Formula  Space group  System  Functional  Remark  ω_max(Γ) [cm-1]  expt.
Nb3Ru4Al  Cmmm  -  DFT (PBEsol)  without LO-TO splitting  340  -
SrO2  Cmcm  +0.75% strain applied along the [001] axis  DFT (r2SCAN)  without LO-TO splitting  890  unstrained SrO2 (I4/mmm): highest zone-centre phonon 865 cm⁻¹ (powder, Raman)